Calculated properties

DFT (PBE) run on PtNi3Si4 [P2_1, No. 4], +3% uniaxial strain along [001] finished: D(E) averaged from about 0.4 eV below to about 0.4 eV above E_F = 0.293 states/eV per atom, uniaxial stress (tension positive) = 3.177 GPa
PET-OMat-S (machine-learned potential) run on rock salt rubidium chloride [Fm-3m, No. 225], at 0.5 GPa (remark: without LO-TO splitting) finished: maximum zone-center phonon frequency (no LO-TO splitting) = 110 1/cm [measured: RbCl (Fm-3m): highest zone-centre phonon = 118 cm⁻¹ (film, far-infrared transmission)]
DFT (PBEsol) run on Ti2PtNiSi4 [Pm, No. 6] (remark: doubtful: it includes the strain energy of another functional's geometry) finished: formation enthalpy = -0.57 eV per atom
GLLB-SC run on InAl3N4 [C2/m, No. 12] finished: conduction-band effective mass = 0.30 m0
DFT (PBE) run on Li2ZnCdP2 [P-4m2], -2% uniaxial strain along [100] finished: mean atomic volume = 17.3 Å³/atom
DFT (PBEsol) run on tetragonal Ruddlesden-Popper Sr3Hf2O7 [I4/mmm], at 4.5 GPa finished: mean atomic volume = 14.0 Å³/atom
PET-OMat-S (machine-learned potential) run on TaNbO5 [Pmn21] finished: mean atomic volume = 14.4 Å³/atom
PBEsol+D3(BJ) run on Na2Ba2H3F3 [P-4m2, No. 115], at 12 GPa finished: conduction-band effective mass = 0.84 m0
r²SCAN+SOC run on NbPb2C2Sn [Imm2, No. 44], at 3 GPa finished: D(E) averaged from about 0.2 eV below to about 0.2 eV above E_F = 0.630 states/eV per atom
DFT (PBEsol) run on Cu2ZnHfSe4 [I-4, No. 82] finished: computed E_g = 1.02 eV
r2SCAN meta-GGA run on ScAlO3 (scandium aluminate) [Cm, No. 8], -0.8% uniaxial strain along [100] (remark: doubtful) finished: hole effective mass (harmonic mean over directions) = 1.639 m0
PBE+D3(BJ) run on VSnS3Se [P2_1/m, No. 11], +1.5% uniaxial strain along [001], other dimensions held finished: D(E) averaged from about 0.4 eV below to about 0.4 eV above E_F = 0.574 states/eV per atom, spin polarization ratio near the Fermi energy = 47.77 %, largest single-site spin moment (m_max) = 0.827 μB, elastic strain energy = 0.486 meV/atom, uniaxial stress (tension positive) = 0.462 GPa
DFT (PBE) run on LaBiFe2O6 [R3, No. 146], -2% biaxial strain in the (0001) plane finished: mean atomic volume = 12.3 Å³/atom
r2SCAN meta-GGA run on Zn2SSe [R3m, No. 160] finished: total-energy difference E − E_P3m1 = -0.72 meV/atom
DFT (PBEsol) run on In5Al2P2As5 [R3m, No. 160], -1% uniaxial strain along [0001] finished: computed E_g = 0.26 eV
LAK run on YHg [Pm-3m], on the lattice of YZn finished: D(E) averaged from about 0.2 eV below to about 0.2 eV above E_F = 0.704 states/eV per atom, Fermi-surface average of v_F = 5.148 10⁵ m/s
DFT (PBE) run on MgMnAs2 [R3m, No. 160], on the lattice of MgIrAs2 finished: average distance from each atom to its closest neighbor = 2.404 Å, average of the 4 shortest interatomic distances from the Mn site = 2.384 Å
DFT (PBEsol) run on Ge2SnN4 [Cc, No. 9] finished: polycrystalline shear wave velocity = 3.353 km s⁻¹, θ_D from the mean sound velocity = 480.5 K
r2SCAN meta-GGA run on Na2FeS2O8 [C2/c, No. 15] finished: net magnetization = 0.00 μ_B/atom
PBE+D3(BJ) run on SbVSe4 [P-6m2, No. 187], -1% biaxial strain in the (0001) plane finished: unit cell dimension a = 3.430 Å, cell parameter along the c axis = 12.93 Å, mass density = 6.160 g/cm³, average distance from each atom to its closest neighbor = 2.645 Å, minimum first-shell distance around Se = 2.520 Å, largest Se–ligand distance in the first coordination shell = 2.770 Å
DFT (PBE) run on LaIn2Sn [P4/mmm] finished: unit cell dimension a = 4.732 Å, cell parameter along the c axis = 4.941 Å, mass density = 7.312 g/cm³, average distance from each atom to its closest neighbor = 3.346 Å, minimum first-shell distance around La = 3.346 Å, largest La–ligand distance in the first coordination shell = 3.421 Å
GFN1-xTB (tight binding) run on Mo2CoS4 [C2/m, No. 12], -0.75% biaxial strain in the (010) plane finished: D(E) averaged from about 0.2 eV below to about 0.2 eV above E_F = 0.743 states/eV per atom, elastic strain energy = 1.210 meV/atom, average in-plane normal stress (+ tensile, − compressive) = -1.593 GPa
DFT-LDA run on rock-salt SnTe [Fm-3m] finished: bulk modulus = 52 GPa [measured: bulk modulus = 42 GPa (NaCl type, mean cation polyhedral modulus, equals crystal's by symmetry)]
HSEsol run on AuCuGa2O4 [P-6m2, No. 187] finished: computed E_g^dir = 2.837 eV